Ga5N2P2As [Imm2], -1% uniaxial strain along [010] by PBEsol (remark: doubtful) → hole mass (harmonic mean over directions) 0.149 m_e
HfNi₂Al₅ [I4/mmm], biaxial ε∥ = -3%, (001) plane by r²SCAN → volume 13.7 Å³ per atom
Ga₅N₂PSb₂ [R3m] by BEEF-vdW → density of states within about 0.2 eV of the Fermi level 0.172 states/eV per atom
Y₃NiAg₂ [P4/mmm] by MACE-MPA-0 (machine-learned potential) → elastic constant C44 25.49 GPa, Poisson's ratio (Hill average) 0.322, longitudinal speed of sound in a polycrystal 3.951 km/s, transverse speed of sound in a polycrystal 2.025 km/s, elastic Debye temperature 238.3 K
CsTlRuBr₆ [P4/nmm] by r²SCAN → theoretical band gap 0.00 eV
RuNi₃Cu₄ [Cmm2], sheared by +3.38% between the [010] and [100] axes by CHGNet 0.3.0 (machine-learned potential) → energy relative to the unstrained cell 3.521 meV/atom, shear stress 2.816 GPa
ZrTaV₆ [Amm2], at the lattice parameters of ZrTaNb₆ by r²SCAN+SOC (remark: doubtful: a control may not isolate what it is meant to, or may not be quite as described) → density of states within about 0.2 eV of the Fermi level 1.392 states/eV per atom
Ru₂Al₃ [I4/mmm], under uniaxial strain of +0.75% in the [100] direction by r²SCAN → lattice constant c 14.23 Å, density 6.934 g/cm³, mean distance to the nearest neighbour 2.544 Å, shortest distance from Ru to its first shell of neighbours 2.517 Å, longest distance from Ru to its first shell of neighbours 3.101 Å, mean transverse strain -0.199 %
BiAs₃Se₆ [P2₁/m], (001) plane strained biaxially by +1.5%, remaining dimensions unchanged by r²SCAN → mean electron mass 0.24 electron masses
Fe2MnB2 [P4/mbm] by PBEsol → density of states within about 0.2 eV of the Fermi level 0.834 states/eV per atom, spin polarisation near the Fermi level -6.05 %, largest spin moment on one atom 1.705 μB, magnetocrystalline anisotropy (positive for an easy axis) -0.026 meV/atom, magnetocrystalline anisotropy per volume (positive for an easy axis) -0.498 MJ/m³, orbital moment of the most magnetic element 0.031 μB
Co₂B [I4/mcm] by HSE12s (remark: doubtful: the cell isn't fully relaxed) → net moment 1.25 μB per atom [experimental value: saturation moment per atom 0.507 μB (Al2Cu type, bulk magnetic measurements)]
1T-SiTe₂ [P3̄m1], under uniaxial strain of +2.4% in the [11̄00] direction by r²SCAN+D4 → density of states within about 0.2 eV of the Fermi level 0.399 states/eV per atom, mean Fermi velocity 4.993 10⁵ m/s, energy relative to the unstrained cell 2.584 meV/atom, uniaxial stress, positive in tension 1.330 GPa
Mg₃Cd₃Se₅Te [P3m1] by LDA (remark: doubtful: it includes the strain energy of another functional's geometry) → energy of formation -0.83 eV per atom
GeGaSbSe [P3m1] by r²SCAN+D3(BJ) → elastic constant C13 14.82 GPa, elastic constant C33 21.80 GPa, elastic constant C44 10.67 GPa, Poisson's ratio (Hill average) 0.237
MgGa2SSe3 [P1], +2% uniaxial strain along [001] by r²SCAN → volume 24.9 Å³ per atom
RaAgSH [P4/nmm] by TASK → hole mass (harmonic mean over directions) 1.071 m_e
Sc₃CoGa₃Ge₂ [P6̄2m], under uniaxial strain of +1.5% in the [11̄00] direction by HSE12s → density of states within about 0.2 eV of the Fermi level 0.209 states/eV per atom, energy relative to the unstrained cell 1.883 meV/atom, uniaxial stress, positive in tension 2.386 GPa
SrCdO₂ [P4/mmm] by HSE06 → theoretical band gap 1.27 eV
NaCl-type CdTe, biaxial ε∥ = -0.75%, (111) plane by LAK → volume 30.1 Å³ per atom [experimental value: unstrained CdTe (F-43m): volume 34.01 Å³/atom (diffraction)]
Nb₃Mo₃Ni₂ [P4mm] by HSE06 → volume 15.1 Å³ per atom
SrLi₂Y₃S₆ [C2/m] by vdW-DF-cx → energy of formation -2.21 eV per atom
Sn₂H₂Cl₄ [P2₁/c] by vdW-DF-cx → theoretical smallest direct gap 3.259 eV
NbPt2S3Se3 [Cm] by PBEsol+DMFT → largest lasting moment of a d shell in the paramagnet 0.093 μB, largest instantaneous moment of a d shell 1.652 μB, mass enhancement of the quasiparticles 1.039
ordered GeS₀.₂₅Se₀.₅Te₀.₂₅ [P2/m], under 1.5 GPa pressure by PBEsol → volume 21.5 Å³ per atom
bcc V, biaxial ε∥ = -2%, (111) plane by MACE-MPA-0 (machine-learned potential) → energy relative to the unstrained cell 2.180 meV/atom, mean in-plane stress, positive in tension -1.720 GPa
Pb3Hg2S4Te [Imm2], on the lattice of Cd3Hg2S4Te by HSE06 → theoretical smallest direct gap 1.141 eV
BaCaTi2O6 [P4/mmm] by SevenNet-0 (machine-learned potential) → volume 12.4 Å³ per atom
CuNiO2 [I4122], +1% biaxial strain in the (100) plane by HISS → theoretical band gap 0.00 eV [experimental value: CuNiO2 (phase not stated): band gap 2.4 eV (sol-gel film, grain size 115 nm)]
CsRbAgAs [P2₁/m] by TASK → hole mass (harmonic mean over directions) 2.228 m_e
Mg2HfGeO6 [R3], R3 order with 54% unlike pairs by rMS-RPBEl (remark: doubtful: it includes the strain energy of another functional's geometry) → energy of formation -2.47 eV per atom
CdSn₃Se₄ [R3̄m], ordered R3m structure with 12% unlike-atom pairs by HSE06 → theoretical band gap 0.00 eV
PbSnS₂ [Amm2], at the lattice parameters of PbSnSe₂ by rVV10 → theoretical band gap 0.95 eV [experimental value: unstrained PbSnS2 (Pnma): optical gap 1.05 eV]